Calculated properties

Formula & Symmetry & System & expt. & Functional & Remark & Result \\
\hline
tetragonal O$_{6}$Pb$_{2}$SnTi & P4mm & - & - & rVV10 & - & lowest optical phonon frequency at Γ (imaginary shown as negative) 40.59 cm⁻¹ \\
orthorhombic O$_{6}$Si$_{2}$Ti & C222 & - & - & GGA-PBE & - & calculated smallest valence-to-conduction band gap at the same k-point 4.107 eV \\
monoclinic Ag$_{3}$In$_{3}$SbSn & Pm & - & - & PET-OMAD-S (machine-learned potential) & - & compression modulus 58 GPa \\
cubic Co$_{2}$Te$_{4}$Zn & Fd$\bar{3}$m & - & - & PET-OMat-S (machine-learned potential) & without LO-TO splitting & highest phonon wavenumber at q = 0 (without LO–TO splitting) 248 cm⁻¹ \\
ScAlO3 & R32 & -2% biaxial strain in the (0001) plane & unstrained ScAlO3 (perovskite, Pnma): density 4.28 g/cm³ & GGA-PBE & - & cell parameter a 5.009 Å; c 13.92 Å; density 3.950 g/cm3; average nearest-neighbor distance ⟨d$_{NN}$⟩ 1.955 Å; shortest O–X distance (X in the first shell) 1.901 Å; maximum distance from O to its first-shell neighbors 2.009 Å \\
orthorhombic Mg$_{3}$O$_{4}$Zn & Cmmm & - & - & GGA-PBEsol & - & maximum distance from Mg to its first-shell neighbors 2.113 Å \\
trigonal CrMo$_{3}$S$_{4}$Se$_{4}$ & P3m1 & under uniaxial strain of +0.8% in the [11$\bar{2}$0] direction & - & rVV10 & - & energy difference ΔE with respect to the unstrained lattice 0.590 meV atom⁻¹; uniaxial stress (tension positive) 1.244 GPa \\
β-quartz silica & - & at 9 GPa & SiO2 (amorphous, fused silica) at ambient pressure: band gap 8.9 eV & HSE06 & - & calculated band-gap energy 7.63 eV \\
tetragonal niobium phosphide (NbP) & I4$_{1}$md & - & C11 350 GPa (tetragonal non-centrosymmetric, single crystal, 77 K, ultrasound pulse-echo), C33 280 GPa (tetragonal, 1.8 K, ultrasound pulse-echo with density) & GGA-PBEsol & - & Hill shear modulus 106.0 GPa; Hill Young's modulus E$_{H}$ 270.6 GPa; c$_{11}$ 343.9 GPa; c$_{12}$ 169.3 GPa; c$_{13}$ 138.2 GPa; c$_{33}$ 261.8 GPa \\
rhombohedral Co$_{3}$Ni$_{2}$Si$_{10}$ & R$\bar{3}$m & under uniaxial strain of -2% in the [1$\bar{1}$00] direction & - & r²SCAN & - & cell volume per atom 12.5 Å³/atom \\
monoclinic C$_{4}$PdPtRb$_{4}$ & C2/m & applied [010]–[100] shear of +3% & - & HSE06@PBE & - & calculated band-gap energy 2.19 eV \\
rhombohedral AsHSe$_{3}$ & R$\bar{3}$ & using the HAsS$_{3}$ cell parameters & - & PBE+D3(BJ) & - & density of states within about 0.2 eV of the Fermi energy 0.416 states/eV per atom \\
hcp aluminum & P6$_{3}$/mmc & - & - & GGA-PBEsol & without LO-TO splitting & highest phonon wavenumber at q = 0 (without LO–TO splitting) 319 cm⁻¹ \\
monoclinic Cu$_{3}$In$_{2}$O$_{6}$Sc & C2/m & under uniaxial strain of +1.5% in the [010] direction & - & GGA-PBEsol & - & maximum distance from O to its first-shell neighbors 1.826 Å; strain averaged over the two transverse directions -0.376 % \\
rhombohedral Bi$_{2}$Ge$_{3}$Te$_{6}$ & R3m & biaxially strained by -0.5% in the (0001) plane & - & LDA & - & density of states within about 0.4 eV of the Fermi energy 0.263 states/eV per atom; energy difference ΔE with respect to the unstrained lattice 0.349 meV atom⁻¹; mean in-plane normal stress in the tension-positive convention -0.338 GPa \\
AuCu3-type lanthanum tristannide & - & - & - & TPSS & - & lowest optical phonon frequency at Γ (imaginary shown as negative) 61.24 cm⁻¹ \\
Ta6WGe7 & C2/m & - & - & LDA & - & density of states within about 0.4 eV of the Fermi energy 0.542 states/eV per atom \\
orthorhombic S$_{2}$WZr & Pmm2 & under uniaxial strain of -2% in the [010] direction & - & GGA-PBE & doubtful & energy difference ΔE with respect to the unstrained lattice 5.119 meV atom⁻¹ \\
KYF4 & R-3m & +1.5% shear strain between [0001] and [1-100] & - & GGA-PBE & - & calculated smallest valence-to-conduction band gap at the same k-point 7.147 eV \\
monoclinic Ag$_{2}$Cu$_{3}$NiSn$_{2}$ & Pm & - & - & MACE-MPA-0 (machine-learned potential) & without LO-TO splitting & highest phonon wavenumber at q = 0 (without LO–TO splitting) 179 cm⁻¹ \\
hexagonal Ni$_{2}$SbTe$_{2}$ & P6$_{3}$/mmc & - & a = 3.903, c = 15.634 Å (diffraction) & rev-vdW-DF2 & - & cell parameter a 3.920 Å; c 15.68 Å; density 7.870 g/cm3; average nearest-neighbor distance ⟨d$_{NN}$⟩ 2.583 Å \\
rhombohedral Al$_{2}$B$_{6}$Co & R$\bar{3}$m & - & - & MACE-MPA-0 (machine-learned potential) & not the ground state & formation energy per atom 0.01 eV/atom \\
orthorhombic indium tantalate (InTaO$_{4}$) & Cmmm & using the InVO$_{4}$ cell parameters & - & r²SCAN & - & hole eff. mass (directional harmonic avg.) 1.720 m0 \\
orthorhombic GeO$_{6}$Si$_{2}$ & C222 & under uniaxial strain of +1% in the [100] direction & - & HSE06@PBE & doubtful: the step to a band edge, which was taken from another method's bands, may not hold here & calculated band-gap energy 6.68 eV \\